First-principles data

When ordered Mg0.8Zn0.2O [I4/mmm] is calculated with GGA-PBE (remark: without LO-TO splitting), the ω_max(Γ) is 617 1/cm.
Measurements on WSe2 (P63/mmc) find a band gap of 1.2 eV (layer-type). When 2H-WSe2 [P63/mmc] is calculated with HSE06@PBE, the computed bandgap energy is 1.43 eV.
Experimentally, Fe4 Mg1 Ni1 O8 (alloy, Fd-3m) has a saturation moment per atom of 0.2132 μB (nanostructure, 5 K, SQUID saturation magnetization). We ran GGA-PBEsol on Fe4 Mg1 Ni1 O8 [F-43m] (remark: doubtful) and found that its magnetic moment per atom is 0.43 μB per atom.
In the lab, unstrained Pr2CuO4 (I4/mmm) shows an ordered moment of 0.4 μB (for Cu, neutron diffraction). We ran GGA-PBE on T′-phase Pr2CuO4 ((001) biaxial strain, ε = +1.6%) and found that its density of states within about 0.2 eV of the Fermi energy is 1.734 states/eV per atom, its spin polarisation in the vicinity of the Fermi level is 95.28 %, its largest atomic spin magnetic moment is 1.714 Bohr magnetons, its E_strained − E_unstrained is 7.240 meV/atom and its mean biaxial stress (tension positive) is 5.662 GPa.
We ran r²SCAN on zinc-blende CrSb and found that its magnetic moment per atom is 1.50 μB per atom.
When Fe2 O6 Sr1 Ti1 [R3] is calculated with TPSS, the computed bandgap energy is 0.86 eV.
We ran GGA-PBE on PbMgSSe [Pmm2] and found that its unit-cell parameter a is 4.229 Å, its length of lattice vector b is 5.652 Å, its unit-cell parameter c is 4.442 Å, its density is 5.357 g cm⁻³ and its avg. NN distance r_NN is 2.671 Å.
When Au1 Pt1 [P4/mmm] ((110) biaxial strain, ε = -1%) is calculated with EAM (force field), the E_strained − E_unstrained is 2.066 meV/atom and the mean biaxial stress (tension positive) is -2.069 GPa.
When Al2 B2 N3 P1 [Pmm2] is calculated with rVV10, the computed bandgap energy is 1.30 eV.
When TaRu (Pm-3m) is measured, a = 3.187 Å (diffraction). When TaRu (L1_0, P4/mmm) is measured, the density is 14.83 g/cm³. When B2 TaRu is calculated with r²SCAN, the density is 14.86 g cm⁻³, the avg. NN distance r_NN is 2.735 Å, the unit-cell parameter a is 3.159 Å and the minimum pair distance r_min around Ru sites is 2.735 Å.
We ran LAK on ordered In0.5Ga0.5P [R-3m] and found that its density of states within about 0.2 eV of the Fermi energy is 0.477 states/eV per atom.
When zinc-blende InP (uniaxially strained by -3% along [110]) is calculated with PBE+D3(BJ), the lowest optical phonon frequency at Γ (imaginary shown as negative) is 298.9 1/cm.
Experiment gives In0.5Ga0.5N (alloy, wurtzite, P63mc) a band gap of 1.75 eV (film, 295 K, optical absorption). When ordered In0.5Ga0.5N [P-4m2] ([110], [001] shear strain component = +1.8%) is calculated with GGA-PBE, the computed E_g^dir is 0.343 eV.
We ran SevenNet-l3i5 (machine-learned potential) on La1 O8 Ta2 Y1 [C2] and found that its atomic volume is 13.4 Å³ per atom.
When Li1 Pt2 Zr1 [Fm-3m] (under 6 GPa pressure) is calculated with SCAN, the atomic volume is 15.3 Å³ per atom.
We ran r²SCAN on a two-dimensional (2D) nanosheet of S1 Se1 V1 and found that its spin polarisation in the vicinity of the Fermi level is 80.70 %.